Simulation summary

1. AlO (space group Imm2): HSE06 computed energy gap 3.08 eV
2. Mg3Sc2Ru (space group P4/mmm, #123): PET-OMat-S (machine-learned potential) min. optical phonon freq. at Γ (imag. as negative) 97.26 cm⁻¹
3. NaCaCdBi (space group F-43m): HSEsol computed lowest direct bandgap 0.318 eV
4. ordered ZnS0.5Se0.5 (space group I41/amd, #141), at 2 GPa: PBEsol+D3(BJ) D(E) averaged from about 0.2 eV below to about 0.2 eV above EF 0.298 states/eV per atom
5. Cs2TlCl3 (space group Immm, #71), -0.75% biaxial strain in the (001) plane: SCAN+rVV10 cell volume per atom 37.7 Å³/atom
6. MgSb2O6 (space group P-31m): SevenNet-0 (machine-learned potential) cell volume per atom 12.0 Å³/atom [expt.: MgSb2O6 (P42/mnm): volume = 10.97 Å³/atom (diffraction)]
7. KTiF5 (space group Immm): r2SCAN+D3(BJ)-ATM ε(0) 14.7
8. ZnTl2Se4 (space group I-4, #82): PET-OMAD-S (machine-learned potential) elastic constant C44 22.26 GPa, Voigt-Reuss-Hill Poisson ratio ν_VRH 0.261, polycrystalline longitudinal sound velocity 2.758 km/s, isotropic aggregate VS 1.567 km/s, θD^el 172.6 K
9. Nb2MoZn (space group P4/mmm, #123), -1.5% uniaxial strain along [110]: HSE06 (remark: doubtful) mean Fermi velocity ⟨vF⟩ 5.186 10⁵ m/s
10. HgMg3S2Se2 (space group Pmm2): PET-OMat-S (machine-learned potential) min. optical phonon freq. at Γ (imag. as negative) 29.85 cm⁻¹
11. Ga4AlBN6 (space group R3, #146): AM05 cell volume per atom 10.1 Å³/atom
12. MgCdZnSe3 (space group P3m1): WC computed energy gap 0.89 eV
13. Nb2Al (space group I4/mcm, #140): mBEEF D(E) averaged from about 0.2 eV below to about 0.2 eV above EF 0.648 states/eV per atom
14. Li2BaSe2 (space group P-3m1, #164): r2SCAN+D3(BJ) effective mass of electrons 0.61 m0
15. TiNbAl4 (space group F-43m, #216): r2SCAN cell volume per atom 15.7 Å³/atom
16. K2YBiSe2S2 (space group P2/m): PET-OMat-S (machine-learned potential) mixing energy relative to K2YBiS4 and K2YBiSe4 in the P2/m structure 4.928 meV per atom
17. ZrNbZn6 (space group P4/mmm, #123): PET-OMat-S (machine-learned potential) polycrystalline shear modulus in the Voigt-Reuss-Hill approximation 53.92 GPa, VRH-averaged elastic modulus E 137.3 GPa, elastic constant C11 142.1 GPa, elastic constant C12 79.51 GPa, elastic constant C13 79.20 GPa, elastic constant C33 147.0 GPa
18. MgLaZn2In (space group F222, #22): HSE06 cell volume per atom 22.9 Å³/atom
19. 3R-MoS2 (space group R3m, #160), +2.4% shear strain between [1-100] and [0001]: GFN1-xTB (tight binding) (remark: doubtful: it relaxed to a cell whose proportions differ from the given one's by over 8%) total energy per atom referenced to zero strain 0.325 meV per atom, τ_shear 0.255 GPa
20. ordered LaW2Si0.5Ge1.5C (space group I4mm, #107), -1.6% uniaxial strain along [110]: PET-MAD-S 1.6 (machine-learned potential) total energy per atom referenced to zero strain 5.001 meV per atom, tension-positive uniaxial stress -6.096 GPa
21. TiRh3 (space group Pm-3m), -3% uniaxial strain along [111]: BEEF-vdW D(E) averaged from about 0.2 eV below to about 0.2 eV above EF 0.952 states/eV per atom, mean Fermi velocity ⟨vF⟩ 3.959 10⁵ m/s, total energy per atom referenced to zero strain 17.38 meV per atom, tension-positive uniaxial stress -12.69 GPa
22. Pd4CuIn3 (space group P4/mmm, #123): HSE06 D(E) averaged from about 0.2 eV below to about 0.2 eV above EF 0.284 states/eV per atom
23. Fe3GaSn2 (space group P6/mmm): HSE12 magnetization M 0.00 μB/atom
24. MnGe4 (space group Im-3m, #229): PBEsol magnetization M 0.54 μB/atom
25. Y4AgCd (space group P4/mmm): LDA enthalpy of formation -0.21 eV atom⁻¹
26. Cd2BeSeTe2 (space group Imm2): optB88-vdW computed energy gap 0.74 eV
27. V3Sn (space group P4/mmm): HSE06 enthalpy of formation -0.13 eV atom⁻¹ [expt.: V3Sn (cubic, Pm-3n): formation enthalpy = -66.9 kJ/mol (298 K)]
28. Al2SbAs (space group P4/mmm), +1.2% uniaxial strain along [110]: r2SCAN D(E) averaged from about 0.2 eV below to about 0.2 eV above EF 0.495 states/eV per atom, mean Fermi velocity ⟨vF⟩ 6.070 10⁵ m/s, total energy per atom referenced to zero strain 0.827 meV per atom, tension-positive uniaxial stress 1.292 GPa
29. InSnCu4 (space group F-43m, #216): SCAN D(E) averaged from about 0.2 eV below to about 0.2 eV above EF 0.226 states/eV per atom
30. Nb3VCN2 (space group Immm, #71): PBEsol enthalpy of formation -0.96 eV atom⁻¹
31. VTaP2 (space group P-3m1, #164), on the lattice of VWP2: PET-OMat-S (machine-learned potential) min. optical phonon freq. at Γ (imag. as negative) 196.6 cm⁻¹
32. Cs2Cd2SPo2 (space group C2/m), +3% uniaxial strain along [001]: LDA tension-positive uniaxial stress 0.485 GPa